First-principles data

## Ga₃Al₂P₃As₂ [Cm]
LDA results
remark: doubtful: it includes the strain energy of another functional's geometry
heat of formation: -0.43 eV/atom

## RuNiSi₂ [Pmn2₁]
PBE results
remark: without LO-TO splitting
highest optical phonon frequency at Γ: 496 cm⁻¹

## SnGeSi₄N₈ [Pm], neutral N monovacancy (site 3 of 8), 28-atom simulation cell, with respect to the elemental phases
PBE+D3 results
remark: doubtful: it includes the strain energy of another functional's geometry
energy of formation: 2.69 eV

## KCl
PBEsol results
atomic volume: 30.1 Å³/atom
observed: volume 31.15 Å³/atom (diffraction)

## TiMo₆ [C2/m], (110)-oriented surface, film thickness 8.6 Å
PBEsol results
calculated energy band gap: 0.00 eV

## CdHgSSe [R3m], neutral S vacancy, under -3% of biaxial strain in the (0001) plane (on the ordered crystal's own axes), 28-atom cell
TPSS results
calculated widest gap in the density of states around EF: 0.874 eV
calculated energy of the lowest unoccupied state relative to the highest occupied state: 0.874 eV

## Pd₂Cu₃ [P4/mmm], Au-for-Cu substitution (site 2 of 4), dopant: Au, 8.33%
LDA results
remark: doubtful
DOS within ~0.4 eV of EF: 0.467 states/eV per atom

## NiBr₂ [R-3m], sheet, 3-layer stack
PBE+D3(BJ) results
magnetization M: 0.67 μ_B/atom

## ZrSnS2Se2, sheet
vdW-DF-C09 results
DOS within ~0.4 eV of EF: 0.159 states/eV per atom

## W₂S₃Se [P2₁/m], sheet, 2-layer stack
optB86b-vdW results
ionization energy: 5.64 eV

## CoF2 [P42/mnm], (001) surface, 8.0 Å film
PBEsol results
work function: 4.83 eV

## Mg₂CdCu₃O₆ [Cm]
MACE-MPA-0 (machine-learned potential) results
elastic Debye temperature θD: 316.1 K

## TaSSe [P6₃mc], sheet, 3-layer stack
PBE+D3(BJ) results
remark: doubtful
work function: 5.72 eV

## Cu3Au-type PdCu₃, (111)-oriented surface, film thickness 8.6 Å
PBE results
E_surf: 1.31 J m⁻²

## Ag, (111)-oriented surface, film thickness 4.8 Å
WC results
DOS within ~0.2 eV of EF: 0.306 states/eV per atom

## Ga₂AlP₂Sb [P3m1], (11-20)-oriented surface, film thickness 8.1 Å
PBEsol results
remark: doubtful: it includes the strain energy of another functional's geometry
E_surf: 0.65 J m⁻²

## SnGe₃Si₂N₈ [Pm], Sb-for-Si substitution (site 1 of 2), on 1 of 4 sublattice sites
rSCAN results
calculated widest gap in the density of states around EF: 1.792 eV
calculated energy of the lowest unoccupied state relative to the highest occupied state: 0.000 eV

## La₃YAl₄O₁₂ [Im-3m]
PBE results
remark: doubtful
direction-averaged hole mass mh (harmonic mean): 0.877 mₑ

## InGa₃P₃As [P1]
PBEsol+D3(BJ) results
electron band mass: 0.07 mₑ

## Fe3NiB2 [Fmm2]
PET-OMat-S (machine-learned potential) results
polycrystalline shear modulus in the Voigt-Reuss-Hill approximation: 112.5 GPa
aggregate Young's modulus Y (VRH): 288.6 GPa

## Y2AlIn5 [I4/mmm]
r²SCAN results
heat of formation: -0.49 eV/atom

## HfTiO₄ [P2₁2₁2], (010)-oriented surface, film thickness 7.6 Å
r²SCAN results
ionization energy: 6.78 eV

## Ge-IV, Sb on a lattice site, dopant: Sb, 6.25%
PBEsol results
DOS within ~0.4 eV of EF: 0.316 states/eV per atom

## Si5C3Ge2 [Cm]
optB86b-vdW results
remark: doubtful: it includes the strain energy of another functional's geometry
heat of formation: 0.19 eV/atom